Simulation summary

When RbLiWO$_4$ in Cc, #9 is calculated with r2SCAN meta-GGA, the V/N is 19.0 A^3/atom. We ran r2SCAN meta-GGA on KLaHf$_2$O$_6$ in I-42m, #121 and found that its calculated band-gap energy is 4.57 eV. As measured, Zr3Al (Pm-3m) has a volume of 21.18 Å³/atom (diffraction). When L12 Zr$_3$Al is calculated with r2SCAN meta-GGA, the V/N is 21.0 A^3/atom. We ran GGA-PBE on BaMnO$_2$ in P3$_1$21, #152 and found that its net spin moment is 0.00 μB per atom. When Ni$_2$Pd$_3$Au$_2$O$_8$ in P-1, #2 is calculated with r2SCAN+U (remark: the magnetic order is undecided), the net spin moment is 0.13 μB per atom. We ran r2SCAN+rVV10 on Ag2UCl6 in P-6, No. 174 and found that its net spin moment is 0.00 μB per atom. We ran r2SCAN meta-GGA on YWN$_3$ in P2$_1$2$_1$2$_1$, #19 and found that its ρ is 8.66 g/cm³, its energy above the lowest-energy combination of other phases is 21 meV/atom and its cohesive energy (E$_{coh}$) is 6.48 eV atom⁻¹. When TaV$_2$Re$_3$ in P4/mmm, #123 (nonmagnetic calculation) is calculated with r2SCAN meta-GGA, the V/N is 14.6 A^3/atom. When AgBa2O4 in I4/mmm is calculated with r2SCAN meta-GGA, the ρ is 6.56 g/cm³, the energy above the lowest-energy combination of other phases is 45 meV/atom, the cohesive energy (E$_{coh}$) is 4.39 eV atom⁻¹ and the electronic DOS g(E$_F$) is 0.09 per eV per atom. When Be$_{16}$Al$_2$Si$_2$C$_{11}$ in P-3m1, #164 is calculated with r2SCAN meta-GGA, the energy above the lowest-energy combination of other phases is 17 meV/atom. We ran r2SCAN meta-GGA on K2OsI6 in P21/c and found that its net spin moment is 0.22 μB per atom. When Re$_6$BC$_2$ in P6$_3$/mmc, #194 is calculated with r2SCAN meta-GGA, the net spin moment is 0.00 μB per atom.